AlScO<sub>3</sub> (space group No. 8), biaxially strained by -1% in the (100) plane by SevenNet-l3i5+D3(BJ) (machine-learned potential) => atomic volume 10.9 Å^3/atom [experiment: unstrained AlScO3 (Pnma): volume = 9.30 Å³/atom (diffraction)]
AgLiF<sub>2</sub> (space group No. 8) by DFT-PBEsol => atomic volume 11.5 Å^3/atom
Ta2Mo3CN4 (space group P3m1) by PET-OMat-S (machine-learned potential) => atomic volume 10.6 Å^3/atom
SnSi<sub>2</sub> (space group No. 119), biaxially strained by -1.6% in the (110) plane by DFT (LDA) => atomic volume 23.5 Å^3/atom
Zr<sub>2</sub>Pb<sub>3</sub>O<sub>7</sub> (space group No. 139) by SevenNet-0 (machine-learned potential) => atomic volume 15.7 Å^3/atom
Ga<sub>3</sub>InS<sub>4</sub> (space group No. 156), uniaxially strained by +3% along [1-100] by PBE+D3(BJ) => atomic volume 23.0 Å^3/atom
TaCrS<sub>4</sub> (space group No. 65), uniaxially strained by +0.75% along [010] by MACE-MPA-0 (machine-learned potential) => atomic volume 19.3 Å^3/atom
Al<sub>2</sub>BiLaO<sub>6</sub> (space group No. 121), biaxially strained by +0.75% in the (001) plane by CHGNet 0.3.0 (machine-learned potential) => atomic volume 11.2 Å^3/atom
monoclinic ordered InGa₀.₅Al₀.₅O₃ (space group Cm) by DFT (LDA) => atomic volume 11.3 Å^3/atom
InS (space group No. 140), pressurized to 2 GPa by PET-OMat-S (machine-learned potential) => atomic volume 24.5 Å^3/atom [experiment: InS (Pnnm) at ambient pressure: volume = 23.29 Å³/atom (diffraction)]
Nb2MnCoSb2 (space group R3m), +3% uniaxial strain along [11-20] by DFT-PBE => atomic volume 18.0 Å^3/atom
Al<sub>2</sub>CuCo (space group No. 65) by DFT (LDA) => atomic volume 13.6 Å^3/atom
Ge<sub>2</sub>SSe (space group No. 11), uniaxially strained by +1.5% along [010] by DFT (LDA) => atomic volume 20.2 Å^3/atom
quartz-type GeO<sub>2</sub> by DFT-PBE => atomic volume 14.4 Å^3/atom [experiment: volume = 13.53 Å³/atom (diffraction)]
PbSnPF (space group Amm2), at 2 GPa by PET-MAD-S 1.6 (machine-learned potential) => atomic volume 22.3 Å^3/atom
NbTa<sub>2</sub>C<sub>3</sub> (space group No. 189) by PET-OMat-S (machine-learned potential) => atomic volume 12.3 Å^3/atom
HfNF (space group F-43m), -1.2% uniaxial strain along [111] by DFT-PBEsol => atomic volume 11.2 Å^3/atom
ZrAlCN (space group No. 123), biaxially strained by -1.5% in the (001) plane by DFT-PBE => atomic volume 11.1 Å^3/atom
AlGa<sub>5</sub>As<sub>6</sub> (space group No. 146), biaxially strained by +3.6% in the (0001) plane by PET-MAD-S 1.6 (machine-learned potential) => atomic volume 24.2 Å^3/atom
3R-MoSSe (space group R3m) by rev-vdW-DF2 => atomic volume 19.4 Å^3/atom
Cr<sub>2</sub>Cu<sub>3</sub>Li<sub>8</sub>O<sub>10</sub> (space group No. 1) by PBE+U => atomic volume 10.3 Å^3/atom
ZnMgO<sub>2</sub> (space group No. 156), biaxially strained by -1.2% in the (0001) plane by rigid-ion Morse (force field) => atomic volume 11.7 Å^3/atom
KScPb2O6 (space group Amm2) by MACE-MPA-0 (machine-learned potential) => atomic volume 15.8 Å^3/atom
TaNbSe5 (space group Cm) by MACE-MPA-0 (machine-learned potential) (remark: doubtful: it relaxed to a cell whose proportions differ from the given one's by over 8%) => atomic volume 31.6 Å^3/atom